PET-MAD-S 1.6 (machine-learned potential) gives ZrTi2PdSi4 in #6 (ε = +3% along [010], all other strain components zero) an E(ε) − E(0) of 8.604 meV per atom and a uniaxial normal stress (compression negative) of 5.642 GPa.
Stillinger-Weber (force field) gives ordered Hg0.8Zn0.2Se in #119 a VRH shear modulus G of 19.89 GPa, a VRH Young's modulus of 53.16 GPa, a stiffness matrix element C11 of 85.98 GPa, a stiffness matrix element C12 of 34.53 GPa, a stiffness matrix element C13 of 43.09 GPa and a stiffness matrix element C33 of 74.13 GPa.
RPBE predicts that ordered Hf0.5Ti0.5O2 in #119 (+2% [001] uniaxial strain) has an E(ε) − E(0) of 2.076 meV per atom and a uniaxial normal stress (compression negative) of 2.357 GPa.
DFT (r2SCAN) predicts that ordered Mg0.25Hg0.75S in #6 has a volume of 25.2 Å³/atom.
DFT-LDA predicts that a freestanding sheet of molybdenum disulfide (MoS2) (both in-plane lattice constants changed by -1.2%) has a direction-averaged hole mass m_h (harmonic mean) of 0.584 m_0, an E(ε) − E(0) of 4.751 meV per atom and an average in-plane stress (tensile positive) of -2.304 N/m.
DFT (PBEsol) gives Zn7S4Se3 in #160 (under biaxial strain of -1.2% in the (0001) plane) an out-of-plane strain normal to (0001) of 0.797 %.
PBE+D3(BJ) gives VSnSe2S2 in #156 (-4.5% [1-100] uniaxial strain) an a of 3.452 angstrom, a unit-cell edge length c of 11.69 angstrom, a volumetric mass density of 5.234 g/cc, a ⟨d_NN⟩ of 2.483 angstrom, a shortest V–X distance (X in the first shell) of 2.352 angstrom and a distance from V to its farthest first-shell neighbor of 2.570 angstrom.
DFT (r2SCAN) predicts that NaTl in Fd-3m (+3% biaxial strain in the (110) plane, other dimensions held) has a DOS near E_F (about ±0.2 eV) of 0.383 states/eV per atom and a mean Fermi velocity ⟨v_F⟩ of 6.340 10⁵ m/s.
rSCAN predicts that Sr2ZrSnO6 in #87 (under biaxial strain of +0.75% in the (001) plane) (remark: doubtful) has a direction-averaged hole mass m_h (harmonic mean) of 2.181 m_0.
PET-OMAD-S (machine-learned potential) gives Ta4HfC5 in #12 a heat of formation of -0.78 eV atom⁻¹.
GFN1-xTB (tight binding) predicts that CuPt-ordered InGaP2 in R3m has a lowest zone-centre optic mode frequency (negative when imaginary) of 53.90 cm-1.
DFT (PBEsol) gives GeSi2O6 in #5 (under biaxial strain of -2% in the (001) plane) a distance from Ge to its farthest first-shell neighbor of 1.743 angstrom and an out-of-plane strain normal to (001) of 0.712 %.
DFT-LDA gives KBiTi2O6 in #25 a volume of 11.9 Å³/atom.
DFT (r2SCAN) predicts that Sr2HfSnO6 in #87 has a volume of 13.5 Å³/atom.
DFT (PBE) predicts that Sn3Pb3Si2 in Pmm2 (at 0.5 GPa) has a computed E_gap of 0.00 eV.
revPBE predicts that CoNiO2 in #166 has a total magnetic moment per atom of 0.25 μ_B/atom.
DFT (r2SCAN) gives sodium hydrogen selenate (NaHSeO4) in #14 (-1.2% [001] uniaxial strain) a distance from O to its farthest first-shell neighbor of 1.647 angstrom and an average strain perpendicular to the loading direction of 0.323 %.
PET-OMat-S (machine-learned potential) gives Zr3Ta3Sn4 in #38 (remark: without LO-TO splitting) a maximum zone-center phonon frequency (no LO-TO splitting) of 235 cm-1.
PBEsol+D3 predicts that trigonal Te in P3121 (+0.75% biaxial strain in the (0001) plane) has a lowest zone-centre optic mode frequency (negative when imaginary) of 69.50 cm-1.
PET-OMAD-S (machine-learned potential) predicts that CuAlSiSe4 in #40 has a volume of 22.5 Å³/atom.
DFT (r2SCAN) predicts that rutile TiO2 in P42/mnm (+1% biaxial strain in the (001) plane) (remark: without LO-TO splitting) has a maximum zone-center phonon frequency (no LO-TO splitting) of 794 cm-1. Measurements on unstrained TiO2 (rutile, P42/mnm) find a highest zone-centre phonon of 826 cm⁻¹ (Raman-active B2g mode).
vdW-DF-C09 predicts that PdNiAu2Sn4 in #164 has a DOS near E_F (about ±0.2 eV) of 0.427 states/eV per atom.
PET-OMat-S (machine-learned potential) predicts that CoNiSi2As2 in #160 (remark: doubtful: it relaxed to a cell whose proportions differ from the given one's by over 8%) has a VRH shear modulus G of 13.53 GPa, a VRH Young's modulus of 39.28 GPa, a stiffness matrix element C11 of 150.6 GPa, a stiffness matrix element C12 of 122.5 GPa, a stiffness matrix element C13 of 128.7 GPa and a stiffness matrix element C33 of 146.8 GPa.
DFT (r2SCAN) predicts that YGa2 in P6/mmm has a volumetric mass density of 6.069 g/cc, a ⟨d_NN⟩ of 2.665 angstrom, an a of 4.173 angstrom, a unit-cell edge length c of 4.143 angstrom and an avg. NN distance at the Ga site (3 neighbors) of 2.409 angstrom. When it is measured, a = 4.211, c = 4.112 Å (diffraction).